DFT results

Formula, Space group, System, Functional, Remark, Result, observed
Cu2GeSe3 (copper germanium selenide), #9, -, HSE06 hybrid DFT, -, calculated widest band gap in the vicinity of the Fermi level 0.403 eV; calculated energy gap between occupied and unoccupied states 0.403 eV, "band gap 0.81 eV (300 K, optical absorption edge)"
InGaBi2, -, "(001) slab, roughly 15 Å in thickness, outermost Bi sites occupied by P", DFT-LDA, -, work function φ 5.43 eV, -
Cd4Se2STe, #6, -, DFT-LDA, doubtful: the gap is so narrow that the bands may be inverted, harmonic average of the effective mass of holes over crystal directions 0.109 m_e, -
HfNbC2, #187, -, DFT-LDA, -, D(E) averaged from about 0.2 eV below to about 0.2 eV above EF 0.503 states/eV per atom; average electron speed at the Fermi level 4.462 10⁵ m/s, -